Calculated properties

compound	space group	case	method	remark	result	measured
low quartz (silica)	-	B-for-Si substitution (B_Si), 1 of 9 replaced	DFT (LDA)	-	net μ_spin per cell 1 μB; highest spin moment of any atom 0.182 μB	-
rhombohedral ordered CdGe0.5Si0.5O3	R3	-	HSE06@PBE	-	computed E_g 3.7 eV	-
monoclinic Co3ZnF8	P2/m	-	DFT (PBE)	-	formation energy from the elements -1.8 eV atom⁻¹	-
cubic CsRbSnI6	F-43m	-	DFT (PBE)	doubtful	Voigt–Reuss–Hill shear modulus 3.30 GPa; Hill-averaged Young's modulus 8.82 GPa; VRH Poisson's ratio 0.336	-
rhombohedral ordered In0.5Ga0.5S0.5Se0.5	R3m	nanosheet, 2 monolayers	PET-MAD-S 1.6+D3(BJ) (machine-learned potential)	-	cleaving energy 0.3 J/m^2	-
WMoGe2Si2	C2/m	(100) surface, 4.0 Å film	optB86b-vdW	-	computed E_g 0.0 eV	-
L12 lanthanum tristannide	-	(111)-oriented surface, thickness t = 10.9 Å	PW91	doubtful: it includes the strain energy of another functional's geometry	surface energy σ 0.5 J/m^2	-
Mg4TeSe3	R3m	(11-20) surface, 6.5 Å film	SCAN	-	computed smallest direct gap 2.852 eV	-
ScTlS2	P63/mmc	-	DFT (PBEsol)	-	computed width of the largest electronic gap close to E_F 0.774 eV; computed energy gap between occupied and unoccupied states 0.774 eV	band gap = 1.51 eV (optical)
orthorhombic Ru5Pt3	Pmm2	-	DFT (PBE)	-	cell parameter a 2.755 Å; lattice parameter b 4.385 Å; lattice constant c 9.586 Å	-
orthorhombic In3NPAs	Imm2	-	SevenNet-0 (machine-learned potential)	-	bulk elastic modulus 61 GPa	-
cubic aluminum antimonide	-	(110)-oriented surface, thickness t = 6.5 Å	PBEsol+D3	-	work function Φ 5.0 eV	work function = 4.86 eV (single crystal, (110) face, p-type, cleaved facet)
rhombohedral ordered Sn0.5Ge0.5Se0.5Te0.5	R3m	(11-20)-oriented surface, thickness t = 8.5 Å	MS2	-	CBM depth below vacuum 4.1 eV	-
AlBN2	Pmc21	(010) surface, 10.0 Å film	MACE-MPA-0 (machine-learned potential)	-	surface energy σ 2.3 J/m^2	-
hexagonal WP (tungsten phosphide)	P-6m2	(11-20)-oriented surface, thickness t = 6.4 Å	DFT (LDA)	-	mean density of states in a window of roughly ±0.2 eV centred on E_F 0.604 states/eV per atom	-
monoclinic HfSnO4	P21/m	-	DFT (PBE)	-	cell volume per atom 12 Å³ per atom	-
LiCuAgTeS3I	P1	-	hybrid DFT (HSE06)	doubtful: it includes the strain energy of another functional's geometry	energy relative to the composition-weighted average of Li2CuTeS3I and CuAg2TeS3I in their Cm forms 0.449 meV atom⁻¹	-
Sn2S2SeTe	Cm	sheet, 2 layers	DFT (LDA)	doubtful	work function Φ 5.7 eV	-
rhombohedral BaSrNF	R3m	(11-20)-oriented surface, thickness t = 5.8 Å	DFT (PBE)	-	valence band maximum below the vacuum level 2.0 eV	-
tetragonal CoNiSi4	P4/nmm	(100)-oriented surface, thickness t = 7.5 Å	DFT (r2SCAN)	doubtful: it includes the strain energy of another functional's geometry	surface energy σ 1.7 J/m^2	-
GaSe (gallium selenide)	-	nanosheet	hybrid DFT (HSE06)	-	CBM depth below vacuum 3.2 eV	-
monoclinic MnFeB8	P2/m	(110)-oriented surface, thickness t = 7.5 Å	DFT (LDA)	-	total magnetic moment per atom 0.0 μB/atom	-
TiVSi4	F222	-	MACE-MPA-0 (machine-learned potential)	-	cell volume per atom 13 Å³ per atom	-
orthorhombic ordered Ga0.5Al0.5As	Pmc21	(010)-oriented surface, thickness t = 6.9 Å	PBEsol+D3(BJ)	-	CBM depth below vacuum 3.9 eV	-
orthorhombic RuNiGe2	Pmn21	(010)-oriented surface, thickness t = 11.2 Å	DFT (PBEsol)	-	work function Φ 4.6 eV	-
Ge3Si3N8	P-6	O substituting for N (next to 3 Si), 1 in 16	PBE0	doubtful: the moment doesn't fit the electron count, so bands are partly filled on this k-mesh	computed width of the largest electronic gap close to E_F 3.628 eV; computed energy gap between occupied and unoccupied states 0.000 eV; net μ_spin per cell 0.744 μB; highest spin moment of any atom 0.038 μB	-
tetragonal PtZnO2	P4/nmm	nanosheet, 2 monolayers	DFT (PBE)	doubtful: the result may have an error that comes from the set-up or the analysis	m_e* 0.16 mₑ	-
tetragonal TiCuAl4	I4/mmm	Pb-for-Al substitution (Pb_Al), 1 of 16 replaced	DFT (PBE)	doubtful	mean density of states in a window of roughly ±0.4 eV centred on E_F 0.663 states/eV per atom	-
cubic In (indium)	Fm-3m	(001)-oriented surface, thickness t = 16.8 Å	DFT (PBEsol)	doubtful	mean density of states in a window of roughly ±0.2 eV centred on E_F 0.556 states/eV per atom	-
hexagonal Cu2BiSb	P-6m2	at a (0001) biaxial strain of -2%	revPBE	-	mean density of states in a window of roughly ±0.4 eV centred on E_F 0.416 states/eV per atom	-
orthorhombic ZrNb3	Cmmm	(010)-oriented surface, thickness t = 7.2 Å	DFT (PBEsol)	-	surface energy σ 2.0 J/m^2	-
rhombohedral InS (indium monosulfide)	R3m	-	r2SCAN+D4	-	computed E_g 1.1 eV	InS (Pnnm): band gap = 1.9 eV (single crystal, 300 K, optical measurements)